Calculated properties

omega-Ta (space group P6/mmm) by PBE => atomic volume 18.6 Å3/atom [measured: Ta (P-421m): volume = 18.41 Å³/atom (diffraction)]
MnP-type NiSi (space group Pnma) by PET-OMat-S (machine-learned potential) => atomic volume 12.1 Å3/atom [measured: volume = 12.09 Å³/atom (diffraction)]
Ti6Ni7Ga16 (space group Fm-3m), under an applied pressure of 4.5 GPa by PET-OMat-S (machine-learned potential) => atomic volume 13.9 Å3/atom
Ba3HfTi2O9 (space group Cmmm), uniaxial strain ε = +1% along [100] by PBE => atomic volume 13.8 Å3/atom
InGa4P5 (space group R3m) by PBE => atomic volume 22.1 Å3/atom
Li2TaVO6 (space group R3) by PET-OMat-S (machine-learned potential) => atomic volume 10.3 Å3/atom
Ba2TiSnO6 (space group P4/mmm), +1% uniaxial strain along [100] by PET-OMAD-S+D3(BJ) (machine-learned potential) => atomic volume 13.1 Å3/atom
zinc-blende InAs (space group F-43m), -1% biaxial strain in the (001) plane by GFN1-xTB (tight binding) => atomic volume 28.0 Å3/atom [measured: unstrained InAs (F-43m): volume = 27.79 Å³/atom (diffraction)]